r2SCAN predicts that monoclinic AgNiSe2O6 (space group P2_1/c, monoclinic) has an average volume per atom of 12.3 Å³ per atom.
r2SCAN gives hexagonal Ti2Hf7P (space group P-6m2, hexagonal) an average volume per atom of 20.6 Å³ per atom.
r2SCAN gives tetragonal BiKF4 (space group P4/mmm, tetragonal) an average volume per atom of 16.4 Å³ per atom.
r2SCAN gives monoclinic RbSCN (rubidium thiocyanate) (space group Cm, monoclinic) an average volume per atom of 27.9 Å³ per atom.
r2SCAN predicts that orthorhombic Pd2KRbF6 (space group Pmn2_1, orthorhombic) has an average volume per atom of 15.7 Å³ per atom.
PBE predicts that PbFCl-type calcium hydride bromide has an average volume per atom of 22.2 Å³ per atom. Measurements on it find a volume of 19.62 Å³/atom (diffraction).
r2SCAN+U predicts that orthorhombic Cr2ScK4F12 (space group Imma, orthorhombic) has an average volume per atom of 15.1 Å³ per atom.
r2SCAN predicts that cubic lithium bismuthide (space group Fm-3m, cubic) has an average volume per atom of 18.9 Å³ per atom.